First-principles data

When unstrained SiO2 (P3221) is measured, the volume is 12.58 Å³/atom (298 K, diffraction). SiO₂ (silicon(IV) oxide) in Pna2₁ (-3% uniaxial strain parallel to [001]) was studied in MACE-MPA-0 (machine-learned potential), where its volume equals 15 Å³ per atom.
Within PBE+D3(BJ), MoVS4 in P-6m2 (+0.5% biaxial strain in the (0001) plane) is found to have a volume of 17 Å³ per atom.
ReVSe₄ in P6̄m2 was studied in rev-vdW-DF2, where its volume equals 20 Å³ per atom.
As measured, LaAlO3 (Pm-3m) has a volume of 11.11 Å³/atom (diffraction). Within PET-OMat-S (machine-learned potential), LaAlO₃ (lanthanum aluminium oxide) in Imma is found to have a volume of 11 Å³ per atom.
MoWS₃Te in P3m1 was studied in LDA, where its volume equals 18 Å³ per atom.
Zn₂SSe in P4̄m2 ((001)-plane biaxial strain: +0.75%) was studied in PBEsol, where its volume equals 21 Å³ per atom.
Sn₃C₂Ge in P6₃mc was studied in r2SCAN, where its volume equals 20 Å³ per atom.
As measured, PtGe2 (Pnnm) has a volume of 17.39 Å³/atom (diffraction). Within PBE, PtGe₂ (platinum digermanide) in I4/mmm is found to have a volume of 18 Å³ per atom.
μ-Co₇Ta₆ was studied in MACE-MPA-0 (machine-learned potential), where its volume equals 14 Å³ per atom.
Ru2Ni in P-3m1 was studied in PBEsol, where its volume equals 13 Å³ per atom.
W₂Si₃C₅ in I4̄m2 ((001)-plane biaxial strain: -3%) was studied in PET-OMAD-S (machine-learned potential), where its volume equals 11 Å³ per atom.
BaSrIn2O5 in Cc (+1.5% uniaxial strain along [100]) was studied in r2SCAN, where its volume equals 16 Å³ per atom.